Calculated properties

Measurements on BiF3 (Fm-3m) find a volume of 12.10 Å³/atom (295 K, diffraction). Calculations on orthorhombic BiF3 with r²SCAN yield a cell volume per atom of 14 Å³/atom.
With r2SCAN+U, we obtain for Li2CoCl4 (P2/m) a B/G ratio of 1.59, a longitudinal acoustic velocity of 4.38 km s⁻¹, a shear sound velocity of 2.56 km s⁻¹, a Debye velocity of 2.84 km s⁻¹, a TD of 317 K and an amorphous limit of the lattice thermal conductivity of 0.74 W m-1 K-1.